DFT results

DFT (r2SCAN) run on Sn₂Ti₄C₃ in R-3m finished: computed electronic band gap = 0.00 eV
HSE06+D3 run on ThNBr in P4/nmm finished: computed electronic band gap = 3.52 eV
HSE06+D3 run on BiCl₃ in P-1 finished: computed electronic band gap = 4.05 eV
r2SCAN+rVV10 run on Ba2Pt2SiI2 in I4/mmm finished: computed electronic band gap = 0.00 eV
hybrid DFT (HSE06) run on chalcopyrite MgSiAs2 in I-42d finished: computed electronic band gap = 1.81 eV; vs experimental value: band gap = 1.83 eV
DFT (r2SCAN) run on Sc₂CaO₄ in Pnma finished: computed electronic band gap = 4.03 eV
r2SCAN+rVV10 run on NbTlOBr₄ in C2 finished: computed electronic band gap = 1.30 eV
hybrid DFT (HSE06) run on BaRb₂H₄ in I-42d finished: computed electronic band gap = 3.84 eV
DFT-PBE run on Ga₂Ni₄Sc in P4₂/mnm finished: computed electronic band gap = 0.00 eV
HSE06+D3 run on GaTlSe₂ in I-4m2 finished: computed electronic band gap = 1.25 eV; vs experimental value: GaTlSe2 (monoclinic, C2/c): band gap = 1.95 eV (indirect)
hybrid DFT (HSE06) run on BaRaH₄ in Pmc2₁ finished: computed electronic band gap = 3.68 eV
hybrid DFT (HSE06) run on LaRbSe₂ in R-3m finished: computed electronic band gap = 3.01 eV
r2SCAN+rVV10 run on MgRbCl₃ in P6₃/mmc finished: computed electronic band gap = 5.90 eV
r2SCAN+rVV10 run on antiperovskite SnYb₃O in Pm-3m finished: computed electronic band gap = 0.00 eV
hybrid DFT (HSE06) run on Be₄LaKN₄ in I4/mcm finished: computed electronic band gap = 2.86 eV
BEEF-vdW run on Sc₂HCl in P3m1 finished: computed electronic band gap = 0.00 eV
hybrid DFT (HSE06) run on Li₂NaAs in P6₃/mmc finished: computed electronic band gap = 1.84 eV
hybrid DFT (HSE06) run on Pt₃Cs₂Ge₂Si₂ in I222 finished: computed electronic band gap = 0.00 eV
r2SCAN+rVV10 run on alpha-Pt₂Si finished: computed electronic band gap = 0.00 eV
r2SCAN+rVV10 run on GeTe₃ in C2/m finished: computed electronic band gap = 0.00 eV
DFT (r2SCAN) run on Li4Be2CO2 in P-3m1 finished: computed electronic band gap = 2.43 eV
hybrid DFT (HSE06) run on Na2PdAs2 in Cmcm finished: computed electronic band gap = 0.81 eV
DFT (r2SCAN) run on AuPd₅Hf₂ in P4/mmm finished: computed electronic band gap = 0.00 eV
hybrid DFT (HSE06) run on NeWS₂ in P-6m2 finished: computed electronic band gap = 2.29 eV
DFT (r2SCAN) run on BaCaMgGe2 in Amm2 finished: computed electronic band gap = 0.00 eV
hybrid DFT (HSE06) run on Zn₂Be₄Ca₃As₆ in P-3m1 finished: computed electronic band gap = 1.12 eV
DFT (r2SCAN) run on Pd₁₃Ca₃Sb₂ in Cmmm finished: computed electronic band gap = 0.00 eV
r2SCAN+rVV10 run on Al₅AuS₈ in F-43m finished: computed electronic band gap = 1.66 eV
hybrid DFT (HSE06) run on InRbBr₂ in I4₁/amd finished: computed electronic band gap = 3.03 eV
r2SCAN+D4 run on CuXeI in P4/nmm finished: computed electronic band gap = 2.71 eV
DFT (r2SCAN) run on CaYPd6 in Pmma finished: computed electronic band gap = 0.00 eV
an optimally tuned hybrid with spin-orbit coupling run on Be₄LaNaN₄ in I422 finished: computed electronic band gap = 3.29 eV